Volume: theory against experiment

### Ba2PdO3 (Immm)
| source | value | notes |
|---|---|---|
| lab | 17.39 Å³/atom | diffraction |
| HSE06 | 17.37 Å³/atom | calculated |
| PBEsol | 16.97 Å³/atom | calculated |
| WC | 17.18 Å³/atom | calculated |
| r2SCAN | 17.5 Å³/atom | calculated |
| LDA | 16.64 Å³/atom | calculated |

### Ce15B8N25 (R-3c)
| source | value | notes |
|---|---|---|
| lab | 13.38 Å³/atom | diffraction |
| PBE0 | 12.82 Å³/atom | calculated |
| HSE06 | 12.72 Å³/atom | calculated |
| r2SCAN | 12.73 Å³/atom | calculated |
| PBEsol | 12.09 Å³/atom | calculated |
| LDA | 11.85 Å³/atom | calculated |

### AlI3 (P21/c)
| source | value | notes |
|---|---|---|
| lab | 41.17 Å³/atom | diffraction |
| PBE | 54.77 Å³/atom | calculated |
| HSE06 | 52.26 Å³/atom | calculated |
| LDA | 37.3 Å³/atom | calculated |
| r2SCAN | 45.19 Å³/atom | calculated |
| revPBE+D3 | 39.17 Å³/atom | calculated |

### cubic Ag2O (Pn-3m)
| source | value | notes |
|---|---|---|
| lab | 17.50 Å³/atom | diffraction |
| lab | 17.98 Å³/atom | diffraction |
| PBE | 18.57 Å³/atom | calculated |
| LDA | 16.71 Å³/atom | calculated |
| MACE-MPA-0+D3(BJ) (machine-learned potential) | 18.06 Å³/atom | calculated |
| HSE06 | 18.32 Å³/atom | calculated |
| r2SCAN | 17.91 Å³/atom | calculated |

### SmTiGe (P4/nmm)
| source | value | notes |
|---|---|---|
| lab | 21.45 Å³/atom | diffraction |
| r2SCAN | 22 Å³/atom | calculated |

### PrV2O6(IO3) (Pbcm)
| source | value | notes |
|---|---|---|
| lab | 14.07 Å³/atom | 100 K, diffraction |
| r2SCAN | 14.31 Å³/atom | calculated |

### NASICON-type Na3Fe2(PO4)3 (C2/c)
| source | value | notes |
|---|---|---|
| lab | 11.75 Å³/atom | diffraction |
| r2SCAN | 11.89 Å³/atom | calculated |
| r²SCAN+U | 11.91 Å³/atom | calculated |

### La5FeRe3O16 (P-1)
| source | value | notes |
|---|---|---|
| lab | 12.91 Å³/atom | diffraction |
| r²SCAN+U | 13 Å³/atom | calculated |

### C9H7NO4Zn (C2/c)
| source | value | notes |
|---|---|---|
| lab | 9.34 Å³/atom | 293 K, diffraction |
| r²SCAN+rVV10 | 8.92 Å³/atom | calculated |

### C4H8Cl3NO (Cc)
| source | value | notes |
|---|---|---|
| lab | 12.95 Å³/atom | 185 K, diffraction |
| r²SCAN+rVV10 | 11.91 Å³/atom | calculated |

### CsErSiS4 (P212121)
| source | value | notes |
|---|---|---|
| lab | 26.51 Å³/atom | diffraction |
| HSEsol | 25.92 Å³/atom | calculated |
| r²SCAN+rVV10 | 26.02 Å³/atom | calculated |

### TiCl4 (P21/c)
| source | value | notes |
|---|---|---|
| lab | 29.62 Å³/atom | 150 K, diffraction |
| PBE | 41.49 Å³/atom | calculated |
| PET-OMATPES (a learned potential that was trained on r²SCAN), at its own relaxed structure and not DFT's | 32.22 Å³/atom | calculated |
| r2SCAN | 31.76 Å³/atom | calculated |
| PBE0 | 41.22 Å³/atom | calculated |
| PBEsol | 33.98 Å³/atom | calculated |